HISS predicts that tetragonal AgAuInPd [I-4m2] (under biaxial strain of -2.4% in the (100) plane) has a calculated band gap Eg of 0.0 eV.

rev-vdW-DF2 gives orthorhombic Se [Cmcm] a calculated band gap Eg of 0.5 eV. Measurements on Se (P3121) find a band gap of 1.8 eV (0 K).

HSE gives monoclinic MgSe7Y4 [Cm] (uniaxial ε_[010] = +3%, ε⊥ = 0) a calculated band gap Eg of 1.5 eV.

HSE predicts that orthorhombic AuBr2Rb3 [Immm] has a calculated band gap Eg of 3.9 eV.

HSE12s+SOC predicts that orthorhombic AlNbTiW [Cmm2] has a calculated band gap Eg of 0.0 eV.

revTPSS gives tetragonal AuInPd2 [P4/mmm] a calculated band gap Eg of 0.0 eV.

WC predicts that hexagonal C2TaZr [P-6] has a calculated band gap Eg of 0.0 eV.

WC gives rhombohedral GaLaO3 [R-3c] a calculated band gap Eg of 3.6 eV. Measurements on GaLaO3 (Pnma) find a band gap of 4.4 eV.

DD-PBE0 predicts that zinc-blende GaSb has a calculated band gap Eg of 0.3 eV. When it is measured, the band gap is 0.72 eV (sphalerite, at Γ).

HSE predicts that AuS2 [Pa-3] has a calculated band gap Eg of 0.0 eV.

r²SCAN predicts that CaAcGaO4 [I4mm] has a calculated band gap Eg of 3.9 eV.

TM gives orthorhombic Al4As2NP [Amm2] a calculated band gap Eg of 0.0 eV.